First-principles data

* claudetite (As2O3): vdW-DF-cx V/N 15.4 Å3/atom; vs expt.: volume = 16.34 Å³/atom (298 K, diffraction)
* brownmillerite-type Ca2Fe2O5: HSEsol calculated band gap 3.16 eV
* antifluorite Li2S [Fm-3m]: r²SCAN+rVV10 calculated lowest direct bandgap 4.94 eV
* CsCl-type RuGa: optB88-vdW spin magnetic moment μ_S on the ruthenium atom 0.00 μ_B
* antifluorite K2O [Fm-3m]: vdW-DF-cx calculated band gap 1.95 eV
* kagome metal CsTi3Bi5: RPBE V/N 34.9 Å3/atom
* beta-LiGaO2: r²SCAN+D3 B_0 99 GPa
* CeCoIn5 [P4/mmm]: r²SCANh spin magnetic moment μ_S on the cerium atom 1.05 μ_B, spin magnetic moment μ_S on the cobalt atom 1.70 μ_B